First-principles data

crystal	space group	case	method	V/N [Å^3/atom]	experiment
tetragonal Al3La2Zn5	P-4m2, no. 115	-	HSE06 hybrid DFT	20.3	-
monoclinic C5H8O3S2	P21/c, no. 14	2 GPa	rVV10	9.5	C5H8O3S2 (P21/c) at ambient pressure: volume 11.37 Å³/atom (150 K, diffraction)
tetragonal Cd2Mg3Te6Zn	P-4m2, no. 115	-	HSE06 hybrid DFT	33.4	-
triclinic Ga3Hf2	P-1, no. 2	-	r2SCAN meta-GGA	17.9	Ga3Hf2 (Fdd2): volume 17.53 Å³/atom (diffraction)
monoclinic Cd3MgSe6Zn2	Cm, no. 8	(001) plane strained biaxially by -1.5%	DFT (PBEsol)	25.5	-
UNi2P2	P4/nmm	-	MACE-MPA-0 (machine-learned potential)	14.3	-
thiourea (CH4N2S) phase VI	Pnma	at 1 GPa	r²SCAN+D3(BJ)	9.7	-
rhombohedral F6OsSr	R-3m, no. 166	-	SevenNet-0 (machine-learned potential)	14.3	-
cubic double perovskite strontium aluminum niobate	-	-	r²SCANh	11.7	-
CdInGaGeN4	I-4	-	r2SCAN meta-GGA	13.3	-
cubic VO2 (vanadium(IV) oxide)	Fm-3m, no. 225	-	BEEF-vdW	9.0	VO2 (P21/c): volume 9.79 Å³/atom (diffraction)
orthorhombic MoSiZr	Pnma, no. 62	-	DFT (PBEsol)	16.5	-
trigonal Cd5HgS5Te	P3m1, no. 156	4 GPa	HSE06 hybrid DFT	25.5	-
monoclinic Pd3Sb4	C2/m, no. 12	7.5 GPa	r2SCAN meta-GGA	20.3	-
tetragonal GaNaTe2	P-4m2, no. 115	-	r2SCAN meta-GGA	34.2	-
Ni4CuAl3	Pmmm	-	SG4	11.5	-